Calculated properties

crystal & symmetry & system & measured & method & remark & result \\
\hline
Mo$_3$TiS$_8$ & P$\bar{6}$m2, hexagonal & biaxially strained by -3% in the (0001) plane, cell otherwise fixed & - & PBE+D3(BJ) & doubtful: the average over energy may be far from the value at the Fermi level itself, and can even change the other way & density of states within about 0.4 eV of the Fermi level 0.145 states/eV per atom \\
InSbSe2Te & - & sheet, on the lattice of BiSbSe2Te & - & DFT-PBEsol & - & work function 5.68 eV \\
AlZnAu & F$\bar{4}$3m, cubic & - & - & DFT-PBEsol & - & lowest optical phonon at the zone centre (negative if imaginary) 161.4 cm⁻¹ \\
Cr2O3 & R-3c & - & ordered moment = 2.76 μB (corundum, for Cr) & LDA+U & - & largest spin moment on one atom 2.772 μB \\
ordered Ga$_{0.375}$Al$_{0.625}$N & Cm, monoclinic & (001) biaxial strain, ε = -0.5% & - & DFT-PBEsol & - & mean electron effective mass 0.27 electron masses \\
Zn$_3$Mn & P4/mmm, tetragonal & (100) biaxial strain, ε = +0.75% & unstrained Zn3Mn (Pm-3m): volume = 14.38 Å³/atom (diffraction) & PET-OMat-S (machine-learned potential) & - & volume 13.0 Å³ per atom \\
Al$_2$GaAs$_3$ & P3m1, trigonal & - & - & PET-MAD-S 1.6 (machine-learned potential) & - & shear modulus (Hill average) 39.92 GPa; Young's modulus (Hill average) 100.0 GPa \\
CdCaAsBr & Pmm2, orthorhombic & external pressure of 1 GPa & - & AM05 & - & computed band gap 1.17 eV \\
MgCuPCl & Pmm2 & -1.5% uniaxial strain along [100] & - & PW91 & - & volume 22.5 Å³ per atom \\
LuYO$_3$ & P3m1, trigonal & - & - & SevenNet-0 (machine-learned potential) & - & formation energy -3.58 eV per atom \\
FeCuGaAl & P4mm & at 8 GPa & - & CHGNet 0.3.0 (machine-learned potential) & - & volume 11.9 Å³ per atom \\
HFeS$_2$ & Pnnm, orthorhombic & - & - & TPSS & - & net magnetic moment 0.22 μB per atom \\
ordered MgTe$_{0.5}$Se$_{0.5}$ & P$\bar{6}$m2, hexagonal & - & - & DFT-PBE & - & formation energy -1.00 eV per atom \\
cubic perovskite ZnKF$_3$ & - & -1.5% uniaxial strain parallel to [001] & - & DFT-r2SCAN & doubtful & hole mass (harmonic mean over directions) 1.128 m_e \\
GeSi7 & Amm2 & at 4.5 GPa & - & DFT-PBEsol & - & lattice constant a 3.806 Å; lattice constant b 7.609 Å; lattice constant c 10.75 Å; density 2.872 g/cm³; mean distance to the nearest neighbour 2.322 Å; shortest distance from Si to its first shell of neighbours 2.314 Å \\
CrVCN & P4/mmm & on the lattice of CrTiCN & - & DFT-PBE & - & net magnetic moment 0.32 μB per atom \\